First-principles data

MACE-MPA-0 (machine-learned potential) gives Mg2Cd2ZnTe5 (space group R3m) a volume per atom of 27.2 Å³ per atom. PBEsol predicts that Ru5Rh (space group C2/m) has a volume per atom of 13.3 Å³ per atom. PET-MAD-S 1.6 (machine-learned potential) gives V2Au3 (space group I4/mmm) a volume per atom of 15.7 Å³ per atom. r²SCAN gives Ag$_3$YGa$_2$Se$_6$ (space group #82) a volume per atom of 26.7 Å³ per atom. LDA gives Ga$_2$Al$_2$NAs$_3$ (space group #115) a volume per atom of 19.2 Å³ per atom. PBEsol predicts that Ni$_8$B$_3$C (space group #89) ((110) biaxial strain, ε = -1.2%) has a volume per atom of 8.3 Å³ per atom. PBEsol gives PbCd$_2$STe$_2$ (space group #44) a volume per atom of 34.3 Å³ per atom. PBEsol gives BaCaCo$_2$O$_8$ (space group #5) a volume per atom of 13.4 Å³ per atom. r²SCAN gives FeCo4Ni8 (space group C2/m) (at 8 GPa) a volume per atom of 10.3 Å³ per atom. MACE-MPA-0 (machine-learned potential) predicts that KLaHf2O6 (space group P4/mmm) has a volume per atom of 14.0 Å³ per atom. r²SCAN-L gives SrAsH (space group #160) ((0001) biaxial strain, ε = -0.75%) a volume per atom of 21.9 Å³ per atom. SevenNet-l3i5 (machine-learned potential) gives diantimony tritelluride (space group #167) a volume per atom of 37.9 Å³ per atom. Measurements on Sb2Te3 (R-3m) find a volume of 31.97 Å³/atom (302 K, diffraction). TM gives TiNbGa$_2$As$_2$ (space group #99) a volume per atom of 16.5 Å³ per atom. PET-OMat-S (machine-learned potential) predicts that LuMn$_2$Ge$_2$ (space group #139) has a volume per atom of 16.3 Å³ per atom. PBEsol predicts that copper aluminium ditelluride (space group #122) (uniaxially strained by -0.75% along [001]) has a volume per atom of 26.8 Å³ per atom. PET-MAD-S 1.6 (machine-learned potential) predicts that trisilver arsenate (space group #218) ((001) biaxial strain, ε = -3%) has a volume per atom of 14.3 Å³ per atom. Experimentally, unstrained Ag3AsO4 (P-43n) has a volume of 14.31 Å³/atom (diffraction). r²SCAN predicts that MnAu$_5$ (space group #59) (ferromagnetically ordered) has a volume per atom of 17.2 Å³ per atom. r²SCAN predicts that Ta3Ru4Cu (space group Pmmm) (+1% uniaxial strain along [001]) has a volume per atom of 15.1 Å³ per atom. PET-OMat-S (machine-learned potential) gives InGa6N4Sb3 (space group Cm) a volume per atom of 19.0 Å³ per atom. HSE06 gives Au$_3$TeO$_3$F$_3$ (space group #146) a volume per atom of 17.5 Å³ per atom. PBEsol gives kesterite-type Cu$_2$ZnGeTe$_4$ (uniaxially strained by +1% along [001]) a volume per atom of 26.8 Å³ per atom. GAM predicts that Ti$_2$Ni$_2$SiGe (space group #11) (under an applied pressure of 8 GPa) has a volume per atom of 12.6 Å³ per atom. TM gives L21 NbCo$_2$Al a volume per atom of 12.9 Å³ per atom. optPBE-vdW predicts that ScHfBi (space group #139) has a volume per atom of 24.2 Å³ per atom. PET-OMat-S (machine-learned potential) gives HfIr5Al4 (space group P4/mmm) (+1.5% uniaxial strain along [001]) a volume per atom of 14.5 Å³ per atom. LDA predicts that elemental iodine (space group #139) (remark: doubtful: it relaxed to a cell whose proportions differ from the given one's by over 8%) has a volume per atom of 33.8 Å³ per atom. When I (Cmce) is measured, the volume is 42.63 Å³/atom (diffraction). GFN1-xTB (tight binding) predicts that Ge$_5$C (space group #69) has a volume per atom of 21.1 Å³ per atom. PBEsol predicts that Sr$_2$Ni$_2$As$_2$N (space group #12) (uniaxially strained by +1% along [001]) has a volume per atom of 18.3 Å³ per atom. PBEsol gives MnRuRhGe (space group F-43m) a volume per atom of 13.2 Å³ per atom. r²SCAN predicts that RhSn (space group #166) has a volume per atom of 17.9 Å³ per atom. As measured, RhSn (P213) has a volume of 16.90 Å³/atom (diffraction). PET-OMat-S (machine-learned potential) gives Mo$_2$IrPt$_5$ (space group #38) ((001) biaxial strain, ε = -1%) a volume per atom of 15.2 Å³ per atom. PBEsol gives Mo$_3$PtB$_4$ (space group #47) (uniaxially strained by +1% along [100]) a volume per atom of 10.3 Å³ per atom.